Simulation summary

Formula & Symmetry & System & Method & Result & experiment \\
\hline
ZrMo2B4 & #71 & (100) facet, 7.8 Å thick & r2SCAN & average nearest-neighbour interatomic distance 2.035 Å; film thickness (nucleus to nucleus) 6.486 Å; minimum interatomic distance 1.759 Å & - \\
RbK5P2 & P3m1 & (11-20) surface, 8.5 Å film & HSE06 & EA 2.00 eV & - \\
Ca3Mg7Ag4 & #12 & magnesium-site zinc (site 4 of 4), 1/21 substitution & LDA & electronic DOS in a window of about ±0.4 eV centered on the Fermi energy 0.528 states/eV per atom & - \\
HgBr2 & P-3m1 & sheet, 2 layers & HSE06+D3 & theoretical lowest direct band-gap energy E_dir 2.956 eV & bulk HgBr2 (Cmc21): band gap = 3.3 eV \\